Computed values

Calculations on RbAuSe (space group #63) (under biaxial strain of +1.6% in the (100) plane) with PW91 yield an electron effective mass of 0.53 electron masses.
With PET-OMat-S+D3(BJ) (machine-learned potential), we obtain for AlBNP (space group #187) (remark: without LO-TO splitting) a highest zone-center phonon of 1032 cm⁻¹.
With PET-OMAD-S (machine-learned potential), we obtain for tetragonal InTe a volume of 30.6 Å³ per atom. In the lab, InTe (Fm-3m) shows a volume of 29.22 Å³/atom (diffraction).
Calculations on CoF2 (space group P42/mnm) (-1.2% biaxial strain in the (001) plane) with PBE+U yield a calculated band gap of 3.82 eV.
With GGA-PBE, we obtain for Pb2HfZrO6 (space group P4/mmm) (remark: doubtful: it includes the strain energy of another functional's geometry) a formation energy of -2.50 eV per atom.
Calculations on ordered In<sub>0.5</sub>Ga<sub>0.5</sub>S (space group #187) with r2SCAN+D3(BJ) yield a volume of 23.9 Å³ per atom.
With r2SCAN meta-GGA, we obtain for InAl2BP4 (space group P3m1) (+1.5% uniaxial strain along [0001]) a lattice constant a of 3.761 Å, a lattice constant c of 12.87 Å, a density of 3.196 g/cm³, a mean distance to the nearest neighbour of 2.263 Å, a shortest distance from Al to its first shell of neighbours of 2.339 Å and a longest distance from Al to its first shell of neighbours of 2.406 Å.
Calculations on Ru<sub>2</sub>Ir<sub>5</sub>Co<sub>5</sub> (space group #156) (under biaxial strain of -2.25% in the (0001) plane, other dimensions fixed) with GGA-PBEsol yield a density of states within about 0.4 eV of the Fermi level of 1.147 states/eV per atom, a spin polarisation near the Fermi level of 0.74 %, a largest spin moment on one atom of 1.492 μB, an energy relative to the unstrained cell of 33.01 meV/atom and a mean in-plane stress, positive in tension of -19.92 GPa.
With GGA-PBEsol, we obtain for CoNiGe<sub>2</sub>Si<sub>2</sub> (space group #166) a volume of 13.8 Å³ per atom.
Calculations on PdBrCl (space group #9) with rev-vdW-DF2 yield a volume of 25.2 Å³ per atom.
Calculations on TiMoCN (space group #156) (uniaxial [1-100] strain of -0.5%) with GGA-PBE yield a density of states within about 0.2 eV of the Fermi level of 0.370 states/eV per atom, an energy relative to the unstrained cell of 0.397 meV/atom and a uniaxial stress, positive in tension of -2.315 GPa.
With r2SCAN meta-GGA, we obtain for ordered Hf<sub>0.5</sub>Zr<sub>0.5</sub>TaSi<sub>2</sub> (space group #6) (remark: doubtful: it includes the strain energy of another functional's geometry) a formation energy of -0.66 eV per atom.
With GGA-PBEsol, we obtain for NaV<sub>2</sub>O<sub>5</sub> (space group #63) a formation energy of -2.38 eV per atom.
With DFT-LDA, we obtain for NaTlSe2 (space group I-4m2) (remark: doubtful) a mean Fermi velocity of 9.082 10⁵ m/s.
With GGA-PBEsol, we obtain for ScInO<sub>3</sub> (space group #161) a formation energy of -2.59 eV per atom.
With PET-MAD-S 1.6 (machine-learned potential), we obtain for 1T-RhTe<sub>2</sub> (under biaxial strain of +2.4% in the (0001) plane) a lowest optical phonon at the zone centre (negative if imaginary) of 102.4 cm⁻¹.
With PET-OMAD-S (machine-learned potential), we obtain for CsN<sub>2</sub> (space group #139) a lowest optical phonon at the zone centre (negative if imaginary) of 134.8 cm⁻¹.
Calculations on Tl<sub>2</sub>CS (space group #166) with PET-MAD-S 1.6 (machine-learned potential) yield a lowest optical phonon at the zone centre (negative if imaginary) of -54.67 cm⁻¹.
Calculations on Ga<sub>3</sub>P<sub>2</sub>As (space group #44) with GFN1-xTB (tight binding) yield an elastic Debye temperature of 340.9 K.
Calculations on MgZnO2 (space group P-4m2) (+1.5% biaxial strain in the (001) plane) with PET-OMat-S (machine-learned potential) yield an energy relative to the unstrained cell of 1.917 meV/atom and a mean in-plane stress, positive in tension of 1.658 GPa.
Calculations on Pb3HfZr2O9 (space group P4/mmm) (on the lattice of Ba3HfZr2O9) with GGA-PBE yield a mean distance to the nearest neighbour of 2.282 Å and a mean distance from the Pb site to its 12 nearest neighbours of 2.987 Å.
With GGA-PBE, we obtain for CoRuGeSi (space group #4) a mean distance from the Ru site to its 13 nearest neighbours of 2.704 Å.
With GGA-PBE, we obtain for a sheet of AlPN<sub>2</sub> (biaxial strain ε<sub>∥</sub> = +0.8%) an electron effective mass of 0.29 electron masses.
With PET-OMat-S (machine-learned potential), we obtain for YGa<sub>5</sub>N<sub>6</sub> (space group #12) a volume of 10.7 Å³ per atom.
With GGA-PBEsol, we obtain for NaHgAs (space group #129) a formation energy of -0.19 eV per atom.
Calculations on stannite Cu2ZnGeS4 (space group I-42m) with DFT-LDA yield a volume of 17.7 Å³ per atom.
With HSE06+D3(BJ), we obtain for Li4SrSe2F2 (space group P4/mmm) a calculated smallest direct gap of 2.461 eV.
With GW (G0W0@PBE), we obtain for GaPO<sub>4</sub> (space group #82) a calculated smallest direct gap of 7.940 eV. In experiments on GaPO4 (P3121), the band gap is 7.1 eV.
With PET-OMat-S+D3(BJ) (machine-learned potential), we obtain for NaAgS (space group #62) (under 8 GPa pressure) a volume of 16.5 Å³ per atom.
Calculations on NaYbS<sub>2</sub> (space group #166) (uniaxial [0001] strain of +2%) with GGA-PBEsol yield a volume of 21.5 Å³ per atom. Experiment gives unstrained NaYbS2 (R-3m) a volume of 22.07 Å³/atom (diffraction).
With MACE-MPA-0 (machine-learned potential), we obtain for HfWO<sub>4</sub> (space group #14) (uniaxial [010] strain of +1%) a volume of 12.6 Å³ per atom.
With GGA-PBEsol, we obtain for a sheet of AlBN<sub>2</sub> a calculated smallest direct gap of 3.355 eV.